According to r2SCAN meta-GGA, orthorhombic CaGe (Cmcm) (under biaxial strain of -3% in the (001) plane) has a lowest optical phonon at the zone centre (negative if imaginary) of 105.9 cm⁻¹. When BiCuOS0.5Se0.5 (alloy, P4/nmm) is measured, the band gap is 0.89 eV (infrared diffuse reflectance). At the PBEsol+D3(BJ) level, tetragonal Cu2Bi2O2SSe (P4mm) shows a theoretical band gap of 0.5 eV. At the r2SCAN meta-GGA level, trigonal BaSr2TiSn2O9 (P3m1) shows a volume of 13 Å³ per atom. At the HSE06 hybrid DFT level, Fe2Ga2Ge (C2/m) (remark: not the ground state) shows a theoretical band gap of 0.0 eV. At the vdW-DF2 level, cubic HfIrAl (F-43m) shows a volume of 21 Å³ per atom. According to GGA-PBEsol, AgAlSiS4 (I-4) has a mean electron mass of 0.36 electron masses. According to DFT-LDA, ZnAg5 (P4/mmm) has a density of states within about 0.2 eV of the Fermi level of 0.277 states/eV per atom, a shear modulus (Hill average) of 35.46 GPa, a Young's modulus (Hill average) of 97.85 GPa, an elastic constant C11 of 192.3 GPa, an elastic constant C12 of 84.31 GPa and an elastic constant C13 of 129.5 GPa. At the GGA-PBEsol level, rhombohedral W2Mo3 (R-3m) (remark: without LO-TO splitting) shows a top optical phonon of 252 cm⁻¹.